Calculated properties

Calculations on monoclinic S₄VW in C2/m with MACE-MPA-0 (machine-learned potential) (remark: doubtful: it includes the strain energy of another functional's geometry) yield an enthalpy of formation of -0.79 eV/atom.
With SevenNet-l3i5 (machine-learned potential), we obtain for SnGeSi6O16 in Immm an enthalpy of formation of -2.29 eV/atom.
With DFT (PBEsol), we obtain for orthorhombic PtSi in Pnma an enthalpy of formation of -0.74 eV/atom. As measured, it has a formation enthalpy of -120 kJ/mol (298.15 K).
With DFT-LDA, we obtain for Zr2Ti3Nb in P-6m2 (remark: doubtful: it includes the strain energy of another functional's geometry) an enthalpy of formation of 0.13 eV/atom.
With DFT (PBE), we obtain for rhombohedral AlGaInO₆Sc in R3 an enthalpy of formation of -2.42 eV/atom.
Calculations on monoclinic KOSY in P2/m with MACE-MPA-0 (machine-learned potential) yield an enthalpy of formation of -2.26 eV/atom.
With r2SCAN+D3(BJ), we obtain for TiSn2Se6 in P-3m1 an enthalpy of formation of -0.70 eV/atom.
Calculations on rhombohedral Al₄In₃LuO₁₂ in R3 with r2SCAN meta-GGA yield an enthalpy of formation of -2.82 eV/atom.
Calculations on InAlAsSb in P3m1 with DFT (PBEsol) (remark: doubtful: it includes the strain energy of another functional's geometry) yield an enthalpy of formation of -0.12 eV/atom.
Calculations on orthorhombic Ga₂InN₃ in Imm2 with rev-vdW-DF2 (remark: doubtful: it includes the strain energy of another functional's geometry) yield an enthalpy of formation of -0.37 eV/atom.
With PET-MAD-S 1.6 (machine-learned potential), we obtain for Al3InN4 in P3m1 an enthalpy of formation of -1.18 eV/atom.
With PET-OMAD-S (machine-learned potential), we obtain for trigonal ordered Ba₀.₅Sr₀.₅Ga₁.₅Al₀.₅ in P3m1 an enthalpy of formation of -0.42 eV/atom.